DFT (PBEsol) run on C4 Hf1 Nb3 (No. 65) finished: heat of formation = -0.74 eV per atom
BEEF-vdW run on L12 VPt3 finished: D(E) averaged from about 0.2 eV below to about 0.2 eV above EF = 1.172 states/eV per atom, ⟨vF⟩ = 2.464 10⁵ m/s, spin polarization near the Fermi level = 72.01 %, largest single-site spin moment (m_max) = 1.487 μB; vs experimental value: VPt3 (phase not stated): ordered moment = 1 μB (for V, 1.7 K, atomically ordered)
DFT (PBEsol) run on Ti3VC4 (Pm-3m) finished: heat of formation = -0.82 eV per atom
TASK run on Al1 Ga3 N4 (No. 121) finished: calculated direct band gap = 3.557 eV; vs experimental value: Al1 Ga3 N4 (alloy, P63mc): band gap = 3.95 eV (film, 106 nm, 300 K, spectroscopic ellipsometry)
vdW-DF run on Pt6 Ta1 V1 (No. 65), +1.6% biaxial strain in the (001) plane finished: D(E) averaged from about 0.2 eV below to about 0.2 eV above EF = 0.627 states/eV per atom, spin polarization near the Fermi level = 27.17 %, largest single-site spin moment (m_max) = 1.212 μB
HSE06 hybrid DFT run on Ge1 Se4 Sn1 (No. 5), -1% uniaxial strain along [100] finished: lowest zone-center optical phonon frequency (negative if imaginary) = 48.16 cm^-1
r2SCAN meta-GGA run on Si2 Sn1 (No. 156), +2.4% biaxial strain in the (0001) plane finished: average volume per atom = 25.7 A^3/atom
HISS run on tau-MnAl (P4/mmm), -0.5% uniaxial strain along [100] (remark: doubtful; without LO-TO splitting) finished: maximum zone-center phonon frequency (no LO-TO splitting) = 271 cm^-1
mBJ run on wurtzite CdS (P63mc), -2.25% uniaxial strain along [1-100] finished: calculated direct band gap = 2.627 eV; vs experimental value: unstrained CdS (P63mc): band gap = 2.4 eV (bulk)
PET-MAD-S 1.6 (machine-learned potential) run on Al1 Ga1 N1 P1 (No. 26), at 9 GPa finished: average volume per atom = 14.2 A^3/atom
r2SCAN+SOC run on Ga1 Ir3 (No. 65) finished: D(E) averaged from about 0.2 eV below to about 0.2 eV above EF = 0.682 states/eV per atom, ⟨vF⟩ = 4.534 10⁵ m/s
HSE06 hybrid DFT run on As4 Ga3 In1 (No. 6) finished: calculated direct band gap = 0.762 eV; vs experimental value: In0.25Ga0.75As (alloy, F-43m): band gap = 1.18 eV (film, strained on GaAs, optical measurement)